DFT results

Formula, Symmetry, Case, Method, Remark, Result, measured
aluminum nitride (AlN), -, -, LDA, -, cell volume per atom 10 A^3/atom, volume = 10.43 Å³/atom (diffraction)
vanadium indium oxide (V3InO6), "R3, No. 146", -, PBE, -, heat of formation -1.9 eV per atom, -
zirconium titanium oxide (ZrTi3O8), "C2/m, No. 12", under 12 GPa, GFN1-xTB (tight binding), -, cell volume per atom 9 A^3/atom, -
intermetallic SrZrFe4, "F-43m, No. 216", nonmagnetic calculation, PBEsol, doubtful: it includes the strain energy of another functional's geometry, E − E_FM (reference started ferromagnetic) 191.3 meV per Fe atom, -
ZrTe2, -, "sheet, on the lattice of TiTe2", LDA, -, min. optical phonon freq. at Γ (imag. as negative) 94.13 cm^-1, -
calcium lead tin selenide (CaPbSn2Se6), "P4/mmm, No. 123", -, PBEsol, -, crystallographic density D_x 5.603 g/cm3; average nearest-neighbor distance ⟨d_NN⟩ 2.816 Å; lattice parameter along the a axis 5.166 Å; unit-cell edge length c 10.64 Å; average of the 20 shortest interatomic distances from the Ca site 4.171 Å, -
yttrium indium gallium oxide (YInGa2O6), "P-3m1, No. 164", -, PBEsol, -, static dielectric constant 16, -
lithium iodide (Li2I3), "R-3c, No. 167", under 2 GPa, PBEsol, -, cell volume per atom 26 A^3/atom, -
iridium telluride (IrTe2), "P-3m1, No. 164", -, rev-vdW-DF2, -, crystallographic density D_x 10.06 g/cm3; average nearest-neighbor distance ⟨d_NN⟩ 2.672 Å; lattice parameter along the a axis 3.962 Å; unit-cell edge length c 5.432 Å; average of the 6 shortest interatomic distances from the Ir site 2.672 Å, "density = 10.3 g/cm³ (X-ray density), a = 3.93, c = 5.399 Å (300 K, synchrotron powder diffraction)"
PbSb2O6-type CaSb2O6, P-31m, +0.8% biaxial strain in the (10-10) plane, HSEsol, -, calculated minimum vertical band gap 4.714 eV, -
W3MoO12, P4/mmm, -1.2% biaxial strain in the (110) plane, PBEsol, -, cell volume per atom 14 A^3/atom, -
Zn3MnO4, Pm-3m, -, rigid-ion Morse (force field), -, cell volume per atom 10 A^3/atom, -
SnSiO3, "Pm-3m, No. 221", -, revPBE, -, c44 203.3 GPa; ν_H 0.253; longitudinal sound speed in the polycrystalline material 7.632 km/s; polycrystalline transverse sound velocity 4.390 km/s; Debye temperature derived from elastic moduli 664.0 K, -
barium aluminum tin oxide (BaAl2SnO6), "I-42m, No. 121", -, rigid-ion Morse (force field), without LO-TO splitting, highest phonon wavenumber at q = 0 (without LO–TO splitting) 816 cm^-1, -
rock-salt HfC, "Fm-3m, No. 225", -, PBEsol, -, bulk modulus B 254 GPa, bulk modulus = 241 GPa (298 K)
GeS, "R3m, No. 160", -, PET-OMat-S (machine-learned potential), -, bulk modulus B 38 GPa, "GeS (alpha-SnS type, Pnma): bulk modulus = 40.7 GPa"
BaSrTi2O6, P4/mmm, -0.75% uniaxial strain along [001], PBE, without LO-TO splitting, highest phonon wavenumber at q = 0 (without LO–TO splitting) 705 cm^-1, -
orthorhombic tridymite (SiO2), "C2221, No. 20", -1.2% (001) biaxial strain, non-SCC DFTB (tight binding), -, strain energy E_s 0.903 meV atom⁻¹; avg. in-plane stress (+ = tension) -0.868 GPa, -
mercury tantalum oxide (HgTaO3), "Pm-3m, No. 221", -, SevenNet-0 (machine-learned potential), -, arithmetic mean of the Voigt and Reuss shear moduli 61.27 GPa; E_VRH 164.6 GPa; c11 312.6 GPa; c12 106.2 GPa; c44 42.62 GPa; ν_H 0.343, -
Na2Mn2Si2O7, "Ama2, No. 40", -, r²SCAN, -, maximum local spin moment 4.490 μ_B, -
chromium manganese telluride (CrMnTe2), "P-3m1, No. 164", same cell size and shape as CrFeTe2, PBE, -, DOS within ~0.2 eV of E_F 1.183 states/eV per atom; mean Fermi speed 2.292 10⁵ m/s; spin polarisation near the Fermi level -34.04 %; maximum local spin moment 2.850 μ_B, -
InAl2GaP3Sb, "P1, No. 1", -, SevenNet-l3i5 (machine-learned potential), -, heat of formation -0.4 eV per atom, -
Ge2VSbTe5, "P3m1, No. 156", "+1.6% (0001) biaxial strain, out-of-plane dimension fixed", rev-vdW-DF2, -, DOS within ~0.2 eV of E_F 0.446 states/eV per atom; spin polarisation near the Fermi level 90.03 %; maximum local spin moment 2.119 μ_B; strain energy E_s 4.486 meV atom⁻¹; avg. in-plane stress (+ = tension) 1.622 GPa, -
ZnGeTe2, P4/mmm, on the lattice of ZnCdTe2, r²SCAN, -, DOS within ~0.2 eV of E_F 0.217 states/eV per atom; mean Fermi speed 5.865 10⁵ m/s, -
BaSrHfZrO6, "F-43m, No. 216", -, r²SCAN, -, cell volume per atom 14 A^3/atom, -
vanadium tantalum oxide (VTaO4), "P-4m2, No. 115", -, AM05, -, maximum local spin moment 1.835 μ_B, -
alpha-CsSnI3, -, +1.6% axial strain in the [001] direction, PBE, -, cell volume per atom 51 A^3/atom, "unstrained CsSnI3 (Pnma): volume = 43.59 Å³/atom (300 K, diffraction)"
Ga2SeS, "P-3m1, No. 164", -, RPBE+D3, -, cell volume per atom 24 A^3/atom, -
CaCN2, R-3m, -1% biaxial strain in the (0001) plane, PBE0@PBE, -, calculated E_g 5.7 eV, -
KLaO2, R-3m, -, PBEsol, -, effective mass of electrons 0.79 m₀, -
holmium cobalt silicide (HoCo3Si7), "R-3c, No. 167", -, PBE, -, cell volume per atom 13 A^3/atom, -
HfZrSn2O8, Pm, on the lattice of HfZrTi2O8, PBEsol, -, effective mass of electrons 0.62 m₀, -